First-principles data

When SrCd2Sb2 (P-3m1) is calculated with vdW-DF3-opt2, the energy of formation is -0.52 eV per atom.
When L21 Ru2HfSn is calculated with BEEF-vdW, the energy of formation is -0.62 eV per atom.
We ran r²SCAN+rVV10, corrected for spin-orbit coupling on rock-salt uranium monoxide and found that its energy of formation is -2.59 eV per atom.
In experiments on VSi2 (P6422), the formation enthalpy is -0.4339 eV/atom (hexagonal). When C40 VSi2 (P6422) is calculated with vdW-DF3-opt2, the energy of formation is -0.47 eV per atom.
When green phase BaTm2CuO5 is calculated with r²SCAN+D3, the energy of formation is -3.11 eV per atom.
When L12 Pd3Sn (Pm-3m, no. 221) is calculated with DFT-r2SCAN, the energy of formation is -0.50 eV per atom.
We ran optB88-vdW on HfAg (P4/nmm, no. 129) and found that its energy of formation is -0.13 eV per atom.
Experimentally, HfSi (Pnma) has a formation enthalpy of -34 kcal/mol (298 K, listed as formation energy). When FeB-type hafnium monosilicide is calculated with r²SCAN+D4, the energy of formation is -0.88 eV per atom.
Measurements on CuInTe2 (I-42d) find a formation enthalpy of -107.1 kJ/mol. When CuInTe2 (I-42d) is calculated with BLYP, the energy of formation is -0.35 eV per atom.
When perovskite KCoF3 (Pm-3m) is calculated with BEEF-vdW, the energy of formation is -2.37 eV per atom.
When Ni2TiAl (Fm-3m) is calculated with revPBE, the energy of formation is -0.61 eV per atom.
We ran PBE0 on cubanite (CuFe2S3) and found that its energy of formation is -0.66 eV per atom.
Measurements on CrSi (P213) find a formation enthalpy of -53.6 kJ/mol. We ran rVV10 on FeSi-type chromium monosilicide and found that its energy of formation is -0.18 eV per atom.
As measured, CePO4 (P21/c) has a formation enthalpy of -1942.6 kJ/mol (monazite, 298 K). We ran MS2 on monazite cerium phosphate and found that its energy of formation is -3.08 eV per atom.
When Bi2Se3 (R-3m) is measured, the formation enthalpy is -33.9 kcal/mol, or -0.294 eV/atom (298 K, free-energy function of solid estimated, Knudsen effusion). We ran vdW-DF2 on rhombohedral bismuth selenide (R-3m, no. 166) and found that its energy of formation is -0.37 eV per atom.
When Ti3GeC2 MAX phase is calculated with PBE+D3, the energy of formation is -0.91 eV per atom.
When CeRhIn5 (P4/mmm) is calculated with RPBE, the energy of formation is -0.43 eV per atom.
In experiments on ErPt3 (Pm-3m), the formation enthalpy is -374.4 kJ/mol (powder, direct synthesis calorimetry). We ran rVV10 on ErPt3 (Pm-3m) and found that its energy of formation is -1.05 eV per atom.
Experimentally, ZnSeO3 (β) has a formation enthalpy of -652.7 kJ/mol (single crystal, 298.15 K, solution calorimetry). We ran BLYP on ZnSeO3 (Pbca) and found that its energy of formation is -1.08 eV per atom.
When cubic Laves phase HoPt2 is calculated with DFT-HSE06, the energy of formation is -1.22 eV per atom.
Experiment gives NbI5 (phase not stated) a formation enthalpy of -0.464 eV/atom (298 K). When niobium pentaiodide (P-1, no. 2) is calculated with MS2, the energy of formation is -0.41 eV per atom.
As measured, ScF3 (Pm-3m) has a formation enthalpy of -1629.2 kJ/mol (298 K). We ran optB88-vdW on ScF3 (Pm-3m) and found that its energy of formation is -4.15 eV per atom.
In experiments on Lu5Ge3 (P63/mcm), the formation enthalpy is -744.8 kJ/mol (298.15 K). When Lu5Ge3 (P63/mcm) is calculated with r²SCAN+D3, the energy of formation is -0.90 eV per atom.
Measurements on SbTeI (C2/m) find a formation enthalpy of -55.9 kJ/mol (at 298 K, by electromotive force measurements). When antimony telluroiodide (C2/m, no. 12) is calculated with HSE06+D3, the energy of formation is -0.24 eV per atom.
We ran LAK on NaOsO3 (Pnma) and found that its energy of formation is -1.57 eV per atom.
When MoC (simple hexagonal, P-6m2) is measured, the formation enthalpy is -8.4 kJ/mol (298 K). We ran r²SCAN+rVV10 on γ'-molybdenum monocarbide (P6_3/mmc, no. 194) and found that its energy of formation is 0.04 eV per atom.
When BaS (Fm-3m) is measured, the formation enthalpy is -440 kJ/mol (NaCl type (B1), 298 K). When rock-salt barium sulfide (Fm-3m, no. 225) is calculated with MS2, the energy of formation is -2.31 eV per atom.
When CaSnSiO5 (C2/c, no. 15) is calculated with vdW-DF3-opt2, the energy of formation is -2.69 eV per atom.
We ran DFT-HSE06 on KAsSe2 (Cc) and found that its energy of formation is -0.68 eV per atom.
Measurements on YAl3 (P63/mmc) find a formation enthalpy of -186 kJ/mol (give or take 0.019, at 298 K, by high-temperature Calvet calorimetry). We ran RPA on α-yttrium trialuminide (on the r2SCAN structure) and found that its energy of formation is -0.48 eV per atom.
Experimentally, Ce2O3 (P-3m1) has a formation enthalpy of -435 kcal/mol (298 K, combustion calorimetry). When Ce2O3 (P-3m1) is calculated with vdW-DF3-opt2, the energy of formation is -3.48 eV per atom.
In experiments on CsIO3 (phase not stated), the formation enthalpy is -526.3 kJ/mol (298 K). When cesium iodate (R3m, no. 160) is calculated with DFT-PBEsol, the energy of formation is -1.03 eV per atom.